First-principles data

[LDA] TiNbB2 [Amm2], (010) surface, 9.9 Å film: work function φ = 3.70 eV
[r2SCAN] MgIn5(10-10) surface [P-62m, hexagonal], film 5.0 angstroms in thickness: work function φ = 4.13 eV
[revPBE] CoNiSi2(001) surface [P2_1, monoclinic], film 4.5 angstroms in thickness: work function φ = 4.50 eV
[LDA] ferrous sulfide, Bi at the Fe position in a sheet, 25% Bi-doped (remark: doubtful): work function φ = 4.72 eV
[r2SCAN] Hf6CN5 [C2/m], (100) surface, 20.3 Å film: work function φ = 2.07 eV
[r2SCAN] fcc tin(110) surface, film 8.4 angstroms in thickness: work function φ = 4.06 eV; vs experiment: Sn (I41/amd): work function = 4.4 eV (W0 in W = W0 + alpha T, extrapolated to 0 K, thermionic emission)
[PBEsol] CoAl [R-3m], (11-20) surface, 9.4 Å film: work function φ = 4.20 eV
[PBEsol] CoCuSn2 [P-3m1], (10-10) surface, 6.9 Å film: work function φ = 4.27 eV
[PBEsol] WMo2, (110) surface slab, around 9 angstroms thick, outermost molybdenum swapped out for rhenium: work function φ = 5.01 eV
[PBE] RuSeTe(100) surface [Pmn2_1, orthorhombic], film 5.9 angstroms in thickness: work function φ = 4.76 eV
[r2SCAN] TiNiGe2 [Pmn21], (100) surface, 5.8 Å film: work function φ = 4.56 eV
[PBE] Sr4In2PN [Amm2], (010) surface, 5.9 Å film: work function φ = 3.01 eV
[LDA] PtPdSi2(010) surface [Pmc2_1, orthorhombic], film 18.2 angstroms in thickness: work function φ = 4.89 eV
[r2SCAN+rVV10] titanium monosilicide(100) surface [Cmmm, orthorhombic], film 5.4 angstroms in thickness: work function φ = 4.01 eV
[r2SCAN] NbC [P63/mmc], (10-10) surface, 5.4 Å film: work function φ = 3.81 eV; vs experiment: NbC (Fm-3m): work function = 4.02 eV (298 K)
[PBE+D3(BJ)] Li2ZnGe(110) surface [F-43m, cubic], film 4.3 angstroms in thickness: work function φ = 3.13 eV
[LDA] HfFeGe [P-62m], (10-10) surface, 5.6 Å film: work function φ = 4.10 eV
[PBEsol] Ta2NbGe4Si2, (001) film, about 13 Å thick (on the ordered crystal's own axes), with V for the outermost Ge: work function φ = 5.08 eV
[PBE] HfSTe, two-dimensional (2D) nanosheet (remark: doubtful): work function φ = 4.56 eV
[PBE+D3(BJ)] orthorhombic tungsten telluride, two-dimensional (2D) nanosheet, layer count 3 (remark: doubtful: the result may have an error that comes from the set-up or the analysis): work function φ = 4.39 eV; vs experiment: WTe2 (Pmn21): work function = 4.9 eV ((001) face, laser ARPES)
[PBEsol] Ga2Cu(110) surface [Fm-3m, cubic], film 4.1 angstroms in thickness: work function φ = 4.49 eV
[r2SCAN] LiPd2Sb(110) surface [Fm-3m, cubic], film 4.5 angstroms in thickness: work function φ = 3.93 eV
[PBEsol] HfZrSi2, (100) surface slab, approximately 11 Å thick, indexed in the ordered unit cell, with Sc on the outermost Zr sites: work function φ = 3.69 eV
[PBE+D3(BJ)] BiTaSe4 [Cm, monoclinic], two-dimensional (2D) nanosheet, layer count 2: work function φ = 5.46 eV
[PBE] Sc4InN5(100) surface [C2/m, monoclinic], film 13.8 angstroms in thickness: work function φ = 3.07 eV
[PBE] NaBi(110) surface [P4/mmm, tetragonal], film 14.4 angstroms in thickness: work function φ = 3.12 eV
[PBE] PdNiSi2 [Pmc21], (010) surface, 17.5 Å film: work function φ = 4.22 eV
[PBE] TaNbAsP(010) surface [Imm2, orthorhombic], film 3.4 angstroms in thickness (remark: doubtful): work function φ = 4.97 eV
[PBE] W2MoSi6 [Fmmm], (110) surface, 7.9 Å film: work function φ = 4.80 eV
[PBE] Ag3Cd(0001) surface [P6_3/mmc, hexagonal], film 9.5 angstroms in thickness: work function φ = 4.36 eV
[optB86b-vdW] MoPt, (001) surface slab, approximately 10 Å in thickness, {10-10}-oriented in the parent hexagonal frame, silver in place of the outermost platinum: work function φ = 5.07 eV
[PBEsol] RhCo4(110) surface [I4/m, tetragonal], film 4.0 angstroms in thickness: work function φ = 4.31 eV